Computed values

Ba<sub>3</sub>Y<sub>4</sub>O<sub>9</sub> in No. 155 by GW (G0W0@r²SCAN) → theoretical least direct gap 5.23 eV, quasiparticle weight at valence top 0.76, quasiparticle weight at conduction bottom 0.84, theoretical band gap with spin-orbit coupling 5.23 eV, theoretical least direct gap with spin-orbit coupling 5.23 eV; vs experimental value: Ba3Y4O9 (R3): band gap 5.59 eV (powder, diffuse reflectance)